Within HSE06, HoGa$_{2}$ (holmium digallide) (P6/mmm) is found to have an average volume per atom of 20.6 Å³ per atom. In experiments on it, the volume is 20.51 Å³/atom (diffraction).
PbAu8In7Se16 (P1) was studied in HSEsol, where its E$_{f}$ equals -0.39 eV per atom.
IrSiTe (P2$_{1}$/c) was studied in r2SCAN+rVV10, where its total magnetic moment per atom equals 0.00 Bohr magnetons per atom.
Within r²SCAN, C$_{2}$TaV (R-3m) is found to have an average volume per atom of 10.1 Å³ per atom.
Within HSE06, Ca$_{2}$GaO$_{6}$Sb (P2$_{1}$/c) is found to have a calculated smallest direct band-gap energy E$_{g}$,dir of 4.49 eV and a calculated SOC-corrected band gap of 4.37 eV.
A neutral missing Si atom in SiN (silicon mononitride) (Pbca) (in the silicon-rich limit) was studied in r²SCAN, where its energy of formation equals 7.40 eV.
raspite (PbWO4) (P21/c) was studied in r²SCAN (remark: without LO-TO splitting), where its highest phonon wavenumber at q = 0 (without LO–TO splitting) equals 889 cm-1. In the lab, it shows a highest zone-centre phonon of 870 cm⁻¹ (Raman spectroscopy).
Within r2SCAN+U, BaFe$_{8}$O$_{24}$Sr$_{11}$ (C2/m) is found to have a total magnetic moment per atom of 0.00 Bohr magnetons per atom.
Within r2SCAN+rVV10, the (100) Cu$_{2}$OSc$_{6}$ surface (P2$_{1}$/c) is found to have a work function Φ of 3.59 eV.
O$_{6}$RbTaTe (P-31c) was studied in HSE06, where its calculated bandgap equals 4.12 eV.
Within HSE06, As$_{4}$In$_{5}$P (Cm) is found to have a calculated bandgap of 0.53 eV.
Within r²SCAN, FePd$_{2}$ (P6$_{3}$/mmc) (remark: the magnetic order is undecided) is found to have a total magnetic moment per atom of 1.26 Bohr magnetons per atom.
Within PBEsol, C$_{8}$PbTe$_{6}$TlZr$_{16}$ (Amm2) is found to have a crystal density of 7.99 g/cc, an energy above the convex hull of competing phases of 29 meV atom⁻¹ and a density of states at the Fermi level of 0.29 per eV per atom.
Within r2SCAN+rVV10, GaInSe$_{3}$ (R3m) is found to have an E$_{f}$ of -0.67 eV per atom.
CsSbSe$_{2}$ (C2/c) was studied in HSE06, where its calculated smallest direct band-gap energy E$_{g}$,dir equals 2.62 eV and its calculated SOC-corrected band gap equals 2.44 eV.
C$_{4}$MgN$_{2}$Ti$_{4}$V (P-3m1) was studied in r²SCAN, where its E$_{f}$ equals -1.07 eV per atom.
PbS$_{2}$Sr (R-3m) was studied in HSE06 with spin-orbit coupling where it matters, averaged at 300 K, over all directions, where its avg. m$_{h}$* at the HSE06 level equals 0.41 m_0.
Within HSE06, with the vacuum from r2SCAN+rVV10, the (010) surface of VO(AsO4)·2H2O (Pc) is found to have an EA (HSE06, most stable surface) of 5.34 eV.
Sn3ZnAg7GdTe4Se8 (#1) was studied in r2SCAN+rVV10, where its bulk modulus K equals 35 GPa.
Within r2SCAN+U, CsNaMnAs2O6 (P21) is found to have an average volume per atom of 18.4 Å³ per atom.
Within a learned potential, on slabs that it relaxed and DFT didn't, BaCs$_{2}$Ga$_{4}$O$_{32}$Sb$_{8}$Zn$_{4}$ (P-4) is found to have a Wulff-averaged surface energy from slabs optimized by a machine learning interatomic potential without DFT relaxation of 0.64 J m-2, a relative area of the predominant {hkl} family on the equilibrium crystal shape (ECS), from MLIP-optimized slabs without DFT reoptimization of 80 %, a flatness of the Wulff polyhedron based on surface slabs relaxed only with a machine-learned force field of 1, an elongation of the equilibrium crystal shape from slabs relaxed with a machine-learned potential rather than DFT of 2.62 and a Wulff shape sphericity (MLIP-relaxed slabs, no DFT relaxation) of 0.77.
rock-salt germanium(II) telluride was studied in rev-vdW-DF2, where its calculated bandgap equals 0.36 eV. As measured, GeTe (amorphous) has an optical gap of 0.7 eV (298 K, Tauc gap).
Within r²SCAN, Cu$_{2}$K$_{4}$STe$_{2}$ (P-1) is found to have an average volume per atom of 32.2 Å³ per atom.
Mo$_{3}$N$_{3}$Ti (Pm-3m) was studied in r²SCAN, where its modulus of elasticity in shear equals 167 GPa and its tensile modulus equals 428 GPa.
Within r2SCAN+rVV10, MgTe$_{2}$Tl$_{2}$ (Ibam) is found to have a static permittivity ε$_{s}$ in the screened Coulomb potential of a point charge of 22.1.
Within r²SCAN, As$_{2}$FeNi (Pmma) is found to have an E$_{f}$ of -0.18 eV per atom.
Within r2SCAN+rVV10, Ga$_{2}$IrLiMg$_{3}$Pt (P-3m1) (NM calculation) is found to have an E$_{f}$ of -0.53 eV per atom.
Within r²SCAN, Ba$_{7}$F$_{12}$I$_{2}$ (I4/mmm) is found to have a crystal density of 4.98 g/cc, an energy above the convex hull of competing phases of 7 meV atom⁻¹ and an E$_{coh}$ of 5.20 eV per atom.
Within HSE06+D3, LaPSe$_{4}$ (P2$_{1}$/m) is found to have a calculated bandgap of 1.86 eV.
Within r²SCAN, SrBeF$_{4}$ (strontium tetrafluoroberyllate) (P2$_{1}$/c) is found to have an average volume per atom of 12.3 Å³ per atom.
Within r²SCAN, CuO$_{2}$Tm (R-3m) is found to have an E$_{f}$ of -2.68 eV per atom.
Ag$_{7}$Bi$_{8}$Cl$_{48}$Cs$_{16}$Ga (Fm-3m) was studied in HSEsol, where its E$_{f}$ equals -1.47 eV per atom.